crystal & symmetry & case & functional & remark & result & experiment \\
\hline
vacancy-ordered double perovskite Cs2HfBr6 & Fm-3m & (111) surface, 18.7 Å film & GGA-PBEsol & - & EA 3.0 eV & - \\
B$_2$Nb$_3$ & P4/mbm & Ga substituting for B, 1 out of 12 & GGA-PBEsol & - & substitution energy 1.8 eV & - \\
As$_4$GaIn$_3$ & Amm2 & Cd substituting for In (site 2 of 4), 1 out of 12 & GGA-PBEsol & - & substitution energy 0.7 eV & - \\
CsPbTlBr6 & P312 & (11-20) surface, 15.1 Å film & r2SCAN+rVV10 & - & calculated lowest direct bandgap 1.801 eV & - \\
Al$_4$Cu$_7$Ga & P$\bar{1}$ & neutral Cu-on-Al antisite defect (next to 4 Al and 8 Cu), 24-atom cell, chemical potentials of the pure elements & r2SCAN+D3(BJ)-ATM & doubtful & defect formation enthalpy ΔH$_f$ 0.1 eV & - \\
Ga$_4$Ge$_2$In$_3$ (10$\bar{1}$0) & P$\bar{6}$2m & t$_{film}$ = 6.3 Å & r²SCAN & - & surface energy σ 0.4 J/m2 & - \\
CHf$_4$N$_5$Zr$_2$ (010) & C2/m & t$_{film}$ = 14.5 Å & LDA+SOC & - & density of electronic states g(E) within roughly 0.2 eV on either side of the Fermi level 0.352 states/eV per atom & - \\
hexagonal CsVCl3 & P63/mmc & (11-20) surface, 7.2 Å film & r2SCAN+rVV10 & not the ground state; doubtful: it includes the strain energy of another functional's geometry & surface energy σ 0.3 J/m2 & - \\
Ca4Al3Si & Pmm2 & neutral Ca vacancy (next to 5 Al and 2 Si), 32-atom cell & GGA-PBEsol & - & density of electronic states g(E) within roughly 0.4 eV on either side of the Fermi level 0.605 states/eV per atom & - \\
Ba3Au2Zn2P4 & P-3m1 & neutral Ba vacancy (next to 6 Au and 6 P), 33-atom cell & GGA-PBEsol & - & density of electronic states g(E) within roughly 0.4 eV on either side of the Fermi level 0.142 states/eV per atom & - \\
Ba$_4$Br$_5$Sb & C2/m & - & DFT-LDA & - & calculated lowest direct bandgap 1.571 eV & - \\
Ag$_2$AuS$_2$ (101) & I4/mmm & t$_{film}$ = 10.8 Å & r2SCAN+SOC & - & work function 5.6 eV & - \\
FeNi (101) & I4$_1$/amd & t$_{film}$ = 12.5 Å & GGA-PBEsol & - & surface energy σ 2.9 J/m2 & - \\
In$_7$Te$_{10}$ & R32 & Mg substituting for In (site 1 of 3), 1 out of 14 & HSE & doubtful: it includes the strain energy of another functional's geometry & substitution energy 0.3 eV & - \\
CaMgYZn & F-43m & (110) surface, 5.2 Å film & HSE & doubtful: it includes the strain energy of another functional's geometry & surface energy σ 0.7 J/m2 & - \\
CdI$_2$ & R$\bar{3}$m & - & HSE06+D3 & - & unit-cell edge length a 4.274 Å; cell parameter along the c axis 105.8 Å; mass per unit volume 5.451 g/cm3; mean nearest-neighbor separation 3.001 Å; average layer spacing d$_{avg}$ 7.051 Å & a = 4.24, c = 102.53 Å (diffraction); CdI2 (phase not stated): density 5.7 g/cm³ (298 K) \\
Ge$_3$Zr (001) & Cmcm & t$_{film}$ = 7.6 Å & PBEsol+D3(BJ) & - & surface energy σ 1.7 J/m2 & - \\
P$_4$Rh$_4$SSe$_3$ & R3 & - & HSE & - & absorption edge at α = 10 μm⁻¹ 2.486 eV; reflectance at 589 nm 39.00 %; refractive index at 589 nm 4.326; imaginary part of the refractive index at 589 nm 0.003; refractive index at 193 nm 2.080; imaginary part of the refractive index at 193 nm 2.144 & - \\
LiO$_6$Sc$_2$Ta & R3 & neutral vacancy on the Sc sublattice (site 2 of 2), 70-atom supercell & MGGAC & - & net spin magnetisation per cell 3.012 Bohr magnetons; maximum local spin moment 0.714 Bohr magnetons & - \\
Mo$_2$Nb$_3$W (010) & Cm & t$_{film}$ = 9.6 Å & PET-OMat-S (machine-learned potential) & - & surface energy σ 3.0 J/m2 & - \\
AlInZr$_2$ (110) & P4/mmm & t$_{film}$ = 6.5 Å & r2SCAN+rVV10 & - & work function 3.9 eV & - \\
Br$_6$CsNaPb$_2$ & R3 & neutral Li interstitial, 30-atom supercell & r2SCAN+D3(BJ) & - & net spin magnetisation per cell 1 Bohr magnetons; maximum local spin moment 0.520 Bohr magnetons & - \\
IrScYZn (110) & F$\bar{4}$3m & t$_{film}$ = 7.1 Å & r²SCAN & - & mean nearest-neighbor separation 2.825 Å; z$_{max}$ − z$_{min}$ of the slab's atomic positions 5.067 Å; minimum interatomic distance 2.687 Å & - \\
ClI$_3$K$_4$ & Pm$\bar{3}$m & - & GGA-PBEsol & - & incompressibility 13 GPa & - \\
GePtSc & Pnma & neutral native Pt interstitial, 24-atom cell, chemical potentials of the pure elements & PET-OMAD-S (machine-learned potential) & - & defect formation enthalpy ΔH$_f$ 1.6 eV & - \\
Fe$_2$LaSi & - & (11-20) film, slab thickness of about 8 Å, surface indexed in the ordered cell & HSE & - & total magnetic moment per atom 1.2 μB per atom & - \\
CrB-type GeSr (001) & - & t$_{film}$ = 10.3 Å & GGA-PBEsol & - & calculated band gap E$_g$ 0.0 eV & - \\
Cl$_3$CrRb (110) & C2/c & t$_{film}$ = 12.0 Å & EV93 & not the ground state & maximum local spin moment 3.693 Bohr magnetons & - \\
Ag$_2$CoSc$_6$ & Amm2 & neutral vacancy on the Sc sublattice (site 4 of 4), 27-atom cell, chemical potentials of the pure elements & r²SCAN & - & defect formation enthalpy ΔH$_f$ 1.7 eV & - \\
Cd$_8$O$_3$S$_2$SeTe$_2$ & Pmm2 & - & r²SCAN & - & mass per unit volume 5.861 g/cm3; mean nearest-neighbor separation 2.398 Å; unit-cell edge length a 4.168 Å; unit-cell parameter b 8.382 Å; cell parameter along the c axis 10.91 Å; average distance between S and its 4 nearest neighbours 2.542 Å & - \\
AgAsIn$_2$Se$_2$ (100) & I$\bar{4}$m2 & t$_{film}$ = 6.4 Å & r2SCAN+D3(BJ)-ATM & - & surface energy σ 0.6 J/m2 & - \\
Au$_6$InSb & P$\bar{6}$m2 & - & GGA-PBEsol & - & density of electronic states g(E) within roughly 0.4 eV on either side of the Fermi level 0.329 states/eV per atom; G$_{VRH}$ 10.93 GPa; VRH-averaged elastic modulus E 31.90 GPa; C11 133.3 GPa; C12 124.2 GPa; C13 131.1 GPa & - \\